Calculated properties

Compound  Space group  System  Theory  Remark  Result  experiment
hexagonal InMnO3  No. 194  -2.4% isotropic strain within the (0001) plane  GGA-PBEsol  not the ground state  average DOS within approximately ±0.2 eV of the Fermi level 0.152 states/eV per atom; degree of spin polarisation around EF -29.56 %; maximum local spin moment 3.245 Bohr magnetons; elastic strain energy 14.11 meV/atom; ⟨σ∥⟩ (tension positive) -7.985 GPa  InMnO3 (P63cm): ordered moment 3.25 μB (for Mn, at 1.5 K, by neutron diffraction, on a powder)
bcc copper  -  -  rev-vdW-DF2  -  average DOS within approximately ±0.2 eV of the Fermi level 0.307 states/eV per atom; average vF 10.96 10⁵ m/s; E − E_fcc 38.45 meV/atom  -
LiAu2  P-3m1  +3.6% biaxial strain in the (0001) plane, other dimensions held  GGA-PBE  -  average DOS within approximately ±0.2 eV of the Fermi level 0.260 states/eV per atom; average vF 11.58 10⁵ m/s  -
orthorhombic SrCu2O3  No. 65  -1% isotropic strain within the (001) plane  GGA-PBE  -  average DOS within approximately ±0.2 eV of the Fermi level 0.312 states/eV per atom; elastic strain energy 3.986 meV/atom  -
B1 chromium mononitride  -  -  GGA-PBEsol  not the ground state  average DOS within approximately ±0.2 eV of the Fermi level 1.159 states/eV per atom; average vF 2.516 10⁵ m/s; degree of spin polarisation around EF 55.36 %; maximum local spin moment 1.748 Bohr magnetons  ordered moment 2.4 μB (for Cr, in the orthorhombic phase below the Néel point, by neutron diffraction)
HfZrIrP  Pm  -  TPSS  -  average DOS within approximately ±0.2 eV of the Fermi level 0.646 states/eV per atom  -
tetragonal bismuth oxytelluride  No. 139  -  GGA-PBE  -  average DOS within approximately ±0.2 eV of the Fermi level 0.069 states/eV per atom  -
hexagonal WMoCo6  No. 187  +1% axial strain in the [11-20] direction  GGA-PBE  -  average DOS within approximately ±0.2 eV of the Fermi level 0.709 states/eV per atom; degree of spin polarisation around EF -17.37 %; maximum local spin moment 0.392 Bohr magnetons; elastic strain energy 1.246 meV/atom; tension-positive uniaxial stress 3.623 GPa  -